Calculated properties

TaMoNiAl [F-43m], -0.75% uniaxial strain along [001]; SOGGA; average volume per atom: 14.3 Å³/atom
magnesium metasilicate post-perovskite [#63], +2.4% uniaxial deformation along [100], cell otherwise fixed; HSE06; calculated direct band gap: 6.680 eV; energy difference ΔE with respect to the unstrained lattice: 8.444 meV atom⁻¹; uniaxial stress (tension positive): 14.01 GPa [lab value: unstrained MgSiO3 (enstatite, Pbca): band gap = 8.8 eV (300 K, normal-incidence specular reflectance)]
GaPt2Hg2 [#71]; vdW-DF2; calculated band gap Eg: 0.00 eV
NbMnSe3 [#11], constrained to the MnVSe3 lattice; PBEsol+DMFT; largest long-lived d-shell local moment in the paramagnetic state: 3.558 Bohr magnetons; maximum instantaneous local moment of a d shell: 3.731 Bohr magnetons
WMoZrO8 [#8], -1.5% [010] uniaxial strain; PBEsol (remark: doubtful); hole conductivity effective mass (directional harmonic mean): 1.995 mₑ
TiZrS6 [#2]; LDA; CBM effective mass: 0.83 mₑ
V2ReS6 [Cm], +1.5% uniaxial strain along [010], other dimensions held; HSEsol+SOC; calculated band gap Eg: 0.00 eV
Na3CrH6 [C2/m]; mBJ; onset energy of strong light absorption (abs. coeff. 10/μm): 5.260 eV; 589 nm reflectivity: 5.750 %; refractive index at a wavelength of 589 nm: 1.631; k at 589 nm: 0.000; refractive index at a wavelength of 193 nm: 2.342; k at 193 nm: 1.348
Ga5N4Sb [#160], +0.5% biaxial strain parallel to (0001); vdW-DF-cx; D(E) averaged from about 0.2 eV below to about 0.2 eV above EF: 0.135 states/eV per atom
IrLa2CaO6 [#148]; PBEsol; transverse wave speed cT in a polycrystalline solid: 2.417 km/s; θD from elastic constants: 339.4 K
MnCo5Ga6 [Immm]; PBEsol; magnetic moment: 0.07 μB/atom
Ti2Mo2CN [Imm2], -4.5% biaxial strain in the (100) plane; LDA; D(E) averaged from about 0.2 eV below to about 0.2 eV above EF: 0.753 states/eV per atom
Na2FeC5N6H4O3 [#58]; r²SCAN; average volume per atom: 13.4 Å³/atom [lab value: volume = 13.42 Å³/atom (11 K, diffraction)]
C4H12Si [#62], pressurized to 2 GPa; rVV10; average volume per atom: 7.8 Å³/atom
Al2Co3Nb [#123]; PBEsol; average volume per atom: 12.0 Å³/atom
Mo3WS6Se2 [#44], pressurized to 0.5 GPa; GFN1-xTB (tight binding) (remark: doubtful: it relaxed to a cell whose proportions differ from the given one's by over 8%); CBM effective mass: 0.83 mₑ
VNiGe [#139]; PBEsol+DMFT; largest long-lived d-shell local moment in the paramagnetic state: 0.315 Bohr magnetons; maximum instantaneous local moment of a d shell: 1.871 Bohr magnetons; effective mass enhancement: 1.360
Al4P2AsSb [P3m1]; r²SCAN; transverse wave speed cT in a polycrystalline solid: 3.604 km/s; θD from elastic constants: 418.5 K
Al4CuRu [#123]; r²SCAN; average volume per atom: 16.3 Å³/atom
AlScAg2O4 [#10]; r²SCAN; E_f: -2.30 eV/atom
NbAg3S3Se [#160]; PBEsol; CBM effective mass: 1.29 mₑ
VNb6TaC4 [#156]; PET-OMAD-S (machine-learned potential); bulk modulus B0: 195 GPa
Pb5SO8 [#14], -1% biaxial strain parallel to (001); PBEsol; lowest optical phonon frequency at Γ (imaginary shown as negative): 24.96 cm^-1
thallium manganese fluoride (TlMnF3) [#221], -1% [001] uniaxial strain; PBEsol (remark: doubtful); CBM effective mass: 0.47 mₑ
Cd3Ag2Au4 [#12], -2.4% biaxial strain parallel to (010); PBEsol; calculated band gap Eg: 0.00 eV
SrSbAsO6 [#162]; MACE-MPA-0 (machine-learned potential); average volume per atom: 14.1 Å³/atom
Ba4RhAu [C2/m]; r²SCAN; θD from elastic constants: 93.66 K
Ti6Y2N [P-3m1], at 3 GPa; mTASK; D(E) averaged from about 0.2 eV below to about 0.2 eV above EF: 0.793 states/eV per atom
MoV4Ti [#216]; vdW-DF2; calculated band gap Eg: 0.00 eV
B1 yttrium mononitride; PBE0; calculated direct band gap: 2.218 eV [lab value: smallest direct gap = 1.45 eV (powder, optical absorption edge)]
Sr2CoWO6 [Fm-3m]; r²SCAN; magnetic moment: 0.30 μB/atom
MgCaPH [#166]; MS-B86bl; calculated direct band gap: 2.644 eV